rev-vdW-DF2 gives monoclinic WMoO6 (#11) ((001)-plane biaxial strain: +2%) a volume of 13 Å3/atom.
Stillinger-Weber (force field) predicts that rhombohedral CdHgSSe (#160) has a volume of 26 Å3/atom.
PET-OMAD-S (machine-learned potential) predicts that α-tungsten diphosphide (+3% uniaxial deformation along [001]) has a volume of 15 Å3/atom. Experiment gives unstrained WP2 (C2/m) a volume of 14.60 Å³/atom (diffraction).
rev-vdW-DF2 predicts that Bi2FeAlO6 (Pmm2) (+1% biaxial strain in the (001) plane) (remark: not the ground state) has a volume of 13 Å3/atom.
SevenNet-l3i5 (machine-learned potential) predicts that rhombohedral Ti2CSi (#166) ((0001)-plane biaxial strain: -0.8%) has a volume of 13 Å3/atom.
r2SCAN meta-GGA predicts that tetragonal MgLaLuO4 (#107) has a volume of 13 Å3/atom.
DFT (PBE) gives cubic MoP (molybdenum monophosphide) (#225) a volume of 15 Å3/atom. As measured, MoP (P-6m2) has a volume of 14.35 Å³/atom (diffraction).
r2SCAN+SOC predicts that monoclinic TaNbP2 (#8) has a volume of 16 Å3/atom.
SevenNet-l3i5 (machine-learned potential) gives monoclinic KFeCr2O8 (#12) a volume of 16 Å3/atom.
MACE-MPA-0 (machine-learned potential) gives monoclinic HfTiNi2Si4 (#6) a volume of 14 Å3/atom.
MACE-MPA-0 (machine-learned potential) predicts that hexagonal Ti3V2Ge3 (#193) (-0.8% uniaxial deformation along [0001]) has a volume of 15 Å3/atom.
MACE-MPA-0 (machine-learned potential) predicts that trigonal MgZn2O3 (#156) (ordering with P3m1 symmetry, 33% of pairs unlike) has a volume of 12 Å3/atom.
DFT (PBEsol) predicts that KTaO3 (Pm-3m) (+1.6% biaxial strain in the (111) plane) has a volume of 13 Å3/atom. Experimentally, unstrained KTaO3 (Pm-3m) has a volume of 12.69 Å³/atom (298 K, diffraction).
DFT (PBEsol) predicts that AuIn3 (P63/mmc) has a volume of 26 Å3/atom.
GFN1-xTB (tight binding) predicts that trigonal Si8C7Ge (#156) (at a pressure of 2 GPa) has a volume of 13 Å3/atom.
MACE-MPA-0 (machine-learned potential) gives monoclinic Zr4PtZn (#12) ((001)-plane biaxial strain: +2%) a volume of 21 Å3/atom.
MACE-MPA-0 (machine-learned potential) gives tetragonal TaSbS5 (#107) a volume of 35 Å3/atom.
r2SCAN meta-GGA gives ilmenite-type manganese metastannate a volume of 12 Å3/atom. Experimentally, it has a volume of 12.02 Å³/atom (diffraction).
MACE-MPA-0 (machine-learned potential) predicts that orthorhombic SnSO5 (#62) has a volume of 16 Å3/atom.
rigid-ion Morse (force field) predicts that monoclinic TiGeO4 (#14) (-3% uniaxial deformation along [100]) has a volume of 10 Å3/atom.
PET-OMAD-S (machine-learned potential) predicts that monoclinic Cu7In3 (#5) (-2% uniaxial deformation along [010]) has a volume of 14 Å3/atom. When unstrained Cu7In3 (P-1) is measured, the volume is 14.67 Å³/atom (diffraction).
MACE-MPA-0 (machine-learned potential) predicts that rhombohedral Ti2PtNiSn2 (#160) has a volume of 19 Å3/atom.
PET-OMAD-S (machine-learned potential) predicts that willemite-II Si3N4 (I-43d) has a volume of 10 Å3/atom. Experimentally, Si3N4 (P63/m) has a volume of 10.40 Å³/atom (295 K, diffraction).
DFT (PBEsol) gives hexagonal BaAlBO3F2 (#190) ((0001)-plane biaxial strain: -1%) a volume of 12 Å3/atom. Measurements on unstrained BaAlBO3F2 (P63/m) find a volume of 12.12 Å³/atom (diffraction).